According to PET-OMat-S (machine-learned potential), Ir3Co4Ag (Cm) (remark: without LO-TO splitting) has a highest phonon wavenumber at q = 0 (without LO–TO splitting) of 291 cm-1.

At the MACE-MPA-0 (machine-learned potential) level, Zr4CN (Cmmm) (remark: without LO-TO splitting) shows a highest phonon wavenumber at q = 0 (without LO–TO splitting) of 460 cm-1.

According to PET-OMat-S (machine-learned potential), Cd₃SnMgSe₅ (#160) (remark: without LO-TO splitting) has a highest phonon wavenumber at q = 0 (without LO–TO splitting) of 242 cm-1.

According to PET-OMat-S (machine-learned potential), Ba2SnAl (R3m) (remark: without LO-TO splitting) has a highest phonon wavenumber at q = 0 (without LO–TO splitting) of 260 cm-1.

At the PBEsol level, NaIn3P2Te2 (P-4m2) (remark: without LO-TO splitting) shows a highest phonon wavenumber at q = 0 (without LO–TO splitting) of 307 cm-1.

At the PET-OMat-S (machine-learned potential) level, Dy3Ag3Si2Ge (P-62m) (remark: without LO-TO splitting) shows a highest phonon wavenumber at q = 0 (without LO–TO splitting) of 279 cm-1.

At the PET-OMAD-S (machine-learned potential) level, ordered Al₂.₅Ga₁.₅N₃Sb (#8) (remark: without LO-TO splitting) shows a highest phonon wavenumber at q = 0 (without LO–TO splitting) of 730 cm-1.

At the optB86b-vdW level, carbon dioxide (#64) (at 0.5 GPa) (remark: without LO-TO splitting) shows a highest phonon wavenumber at q = 0 (without LO–TO splitting) of 2351 cm-1. Experimentally, CO2 (alpha-CO2 (cubic), Pa-3) has a highest zone-centre phonon of 2344 cm⁻¹ (film, 65 K, infrared transmission spectroscopy).

According to HSE06, CaFeNiSi₂ (#119) (remark: without LO-TO splitting) has a highest phonon wavenumber at q = 0 (without LO–TO splitting) of 392 cm-1.

According to SevenNet-l3i5+D3(BJ) (machine-learned potential), Cd₅Mg₂Se₂Te₅ (#160) (remark: without LO-TO splitting) has a highest phonon wavenumber at q = 0 (without LO–TO splitting) of 261 cm-1.

At the rVV10 level, TaSn₂S₆ (#12) (remark: without LO-TO splitting) shows a highest phonon wavenumber at q = 0 (without LO–TO splitting) of 327 cm-1.

At the SevenNet-0 (machine-learned potential) level, PdAg₂CuIn₂ (#156) (remark: without LO-TO splitting) shows a highest phonon wavenumber at q = 0 (without LO–TO splitting) of 154 cm-1.

At the MACE-MPA-0 (machine-learned potential) level, ordered GaTe₀.₅S₀.₅ (#123) (remark: without LO-TO splitting) shows a highest phonon wavenumber at q = 0 (without LO–TO splitting) of 168 cm-1.

According to MACE-MPA-0 (machine-learned potential), Y₄AlSb₅ (#87) (remark: without LO-TO splitting) has a highest phonon wavenumber at q = 0 (without LO–TO splitting) of 149 cm-1.

At the r²SCAN level, NaUO₄ (#166) (remark: without LO-TO splitting) shows a highest phonon wavenumber at q = 0 (without LO–TO splitting) of 756 cm-1.

According to MACE-MPA-0 (machine-learned potential), Fe2Mn (P-3m1) (remark: without LO-TO splitting) has a highest phonon wavenumber at q = 0 (without LO–TO splitting) of 228 cm-1.

At the CHGNet 0.3.0+D3(BJ) (machine-learned potential) level, GePBr (#186) (at 2 GPa) (remark: without LO-TO splitting) shows a highest phonon wavenumber at q = 0 (without LO–TO splitting) of 270 cm-1.

At the PBEsol level, SnBrCl (#65) (remark: without LO-TO splitting) shows a highest phonon wavenumber at q = 0 (without LO–TO splitting) of 210 cm-1.

At the PET-MAD-S 1.6 (machine-learned potential) level, Li2NaTaSe2S2 (Fmm2) (remark: without LO-TO splitting) shows a highest phonon wavenumber at q = 0 (without LO–TO splitting) of 412 cm-1.

According to LDA, zinc tin trioxide (#38) (remark: without LO-TO splitting) has a highest phonon wavenumber at q = 0 (without LO–TO splitting) of 733 cm-1.

At the PBEsol level, Fe₂In₃ (#164) (remark: without LO-TO splitting) shows a highest phonon wavenumber at q = 0 (without LO–TO splitting) of 243 cm-1.

At the MACE-MPA-0 (machine-learned potential) level, RbMoBr₆ (#166) (remark: without LO-TO splitting) shows a highest phonon wavenumber at q = 0 (without LO–TO splitting) of 221 cm-1.

According to PET-OMat-S (machine-learned potential), Mo₃TaC₂N₂ (#166) (remark: without LO-TO splitting) has a highest phonon wavenumber at q = 0 (without LO–TO splitting) of 661 cm-1.

At the PET-OMAD-S+D3(BJ) (machine-learned potential) level, ordered Sc₀.₅Ga₀.₂₅Al₀.₂₅N (#8) (remark: without LO-TO splitting) shows a highest phonon wavenumber at q = 0 (without LO–TO splitting) of 700 cm-1.